DFT results

| formula | symmetry | method | ε(0) | expt. |
|---|---|---|---|---|
| BeO4Y2 | #62 | DFT-r2SCAN | 13.1 | - |
| ordered BeSn0.5Ge0.5P2 | #82 | r²SCANh | 10.8 | - |
| ordered Sc0.25Al0.75N | #8 | DFT-r2SCAN | 9.6 | Sc0.25Al0.75N (wurtzite, P63mc): static permittivity 12.5 (film, along c, impedance spectroscopy) |
| zinc-blende SZn | - | HSEsol | 8.1 | static permittivity 8.5 (zincblende) |
| NaSbTe2 | #166 | HSE06+D3 | 64.1 | - |
| HgMg2S3 | #43 | r²SCAN+rVV10 | 9.1 | - |
| Bi2CaTe4 | #166 | r²SCAN+rVV10 | 37.0 | - |
| Ca5O6Zn | #12 | r²SCANh | 40.6 | - |
| monoclinic LaO4Ta | - | DFT-HSE06 | 48.1 | static permittivity 21.2 (monoclinic P21/c, ceramic, 300 K, infrared reflectivity fit) |
| orthorhombic GaO3Pr | - | r²SCANh | 20.6 | static permittivity 24 |
| anti-Ruddlesden–Popper Bi2Ca4O | - | r²SCAN+rVV10 | 26.0 | - |
| Cd2O7Sb2 | #227 | DFT-r2SCAN | 13.3 | - |
| CaHoV2O6 | Pc | r²SCAN+U, with HSE06's ε∞ | 26.2 | - |
| AgO2Sm | #166 | HSEsol | 9.9 | - |
| Ag2GeO3 | P212121 | DFT-r2SCAN | 9.6 | - |
| wurtzite TeZn | #186 | r²SCAN+rVV10 | 10.0 | TeZn (zincblende): static permittivity 10.1 (clamped) |
| beta-Ga2Se3 | - | r²SCANh | 10.0 | - |
| BaO6Sb2 | #162 | DFT-HSE06 | 9.4 | - |
| MoO6Sc2 | #150 | DFT-r2SCAN | 38.8 | - |
| AgAlCdTe3 | #21 | r²SCANh | 9.5 | - |
| Ge3O8Zn2 | #212 | r²SCANh | 9.2 | - |
| ordered Mg0.5Cd0.5SnP2 | #82 | HSEsol | 11.1 | - |
| monoclinic MoO6Y2 | - | r²SCAN+U | 17.5 | - |
| zinc-blende GeSi | F-43m | DFT-r2SCAN | 13.0 | - |